First-principles data

* zeta-Ti4N3: r²SCAN calculated E_gap 0.00 eV
* monoclinic Li2CO3: HSE calculated E_gap 7.11 eV [experimental value: optical gap = 7.5 eV (roughly, between 7.1 and 7.6 eV by the onset's assumed shape, at 295 K, by reflection electron energy loss spectroscopy)]
* WSbAsO6 (space group Amm2): HSE calculated E_gap 3.56 eV
* rock-salt HgTe (space group Fm-3m): r²SCAN+rVV10 calculated E_gap 0.00 eV [experimental value: HgTe (zincblende, F-43m): band gap = 0.0 eV (298 K, zero-gap, direct)]
* Ag2CdSnSe2S2 (space group C2): TASK calculated E_gap 1.06 eV
* Cs2IrOCl5 (space group Cmcm): HSE calculated E_gap 2.87 eV
* CsK(ClO4)2 (space group P2_1/m): HSE calculated E_gap 7.72 eV
* Ag2CdSnTe3Se (space group Cm): HSE calculated E_gap 0.57 eV
* YPt3Ge (space group P4mm): r²SCAN calculated E_gap 0.00 eV
* spinel Sn3N4 (space group Fd-3m): G0W0 with spin-orbit coupling calculated E_gap 1.58 eV [experimental value: band gap = 1.55 eV (γ, spinel)]
* Cd2Sn2Bi3P (space group C2): HSE calculated E_gap 0.00 eV
* K2Ba2O3 (space group R-3m): DD-r²SCANH with spin-orbit coupling calculated E_gap 4.78 eV
* In3AlP4 (space group P-43m): r²SCAN calculated E_gap 1.69 eV [experimental value: In3AlP4 (alloy, P63mc): band gap = 2.05 eV (nanostructure, 300 K, cathodoluminescence)]
* TmMoO4F (space group P2_1/c): HSE (remark: 4f levels left out) calculated E_gap 5.22 eV
* CaB2C6 (space group Cmmm): HSE calculated E_gap 0.00 eV
* CaNb3O6 (space group Immm): r²SCAN calculated E_gap 0.16 eV